bulk Janus 3R-MoSSe by PBE+D3(BJ) → calculated band gap 0.65 eV [experiment: MoSSe (P3m1): optical gap = 1.78 eV (film, 1 layer, 0 K, photoluminescence of the neutral exciton)]
tetragonal indium tungsten oxide (In2WO6) (P4_2/mnm), +2% biaxial strain in the (001) plane by HSE06+D3(BJ)-ATM → calculated band gap 2.94 eV